According to DFT-PBEsol, the Ni3Pd3Ge2Si (10-10) surface (No. 189) (10.7 Å thick film) has an electronic DOS in a window of about ±0.2 eV centered on the Fermi energy of 0.422 states/eV per atom. At the hybrid DFT (HSE06) level, Zr substituting for Ba (6-fold site) in Ba3V2O8 (R-3m) (16.7% Zr) (remark: doubtful: the cells may differ in a second way, such as a distortion that only some of them made, so their differences needn't come from the stated change) shows a calculated largest spacing between adjacent energy levels near the Fermi level of 2.736 eV and a calculated energy gap between occupied and unoccupied states of 2.736 eV. Experiment gives undoped Ba3V2O8 (R-3m) an optical gap of 3.57 eV (powder, diffuse reflectance edge). According to TM, ordered LiTiPtAl0.75Ga0.25 (No. 107) has an electronic DOS in a window of about ±0.4 eV centered on the Fermi energy of 0.492 states/eV per atom. According to DFT (r2SCAN), a F_O center in IrK4O4 (No. 12) (1/16 substitution) (remark: doubtful) has a cell spin magnetic moment of 11 μ_B. According to N12, ZnHg2Te3 (No. 119) has a calculated energy gap between occupied and unoccupied states of 0.000 eV. According to DFT-PBEsol, the SnZr3 (001) surface (No. 63) (10.3 Å thick film) has a work function Φ of 4.15 eV. At the DFT (r2SCAN) level, a Cd_Sr center in Cu2SrO3 (No. 65) (1/6 substitution) shows an energy of substitution of 4.48 eV. According to v2-sregTM, a thin film exposing the (110) face of PtZr2Mg (thickness ≈ 12 Å, In substituted for the outermost Mg) has a work function Φ of 4.04 eV.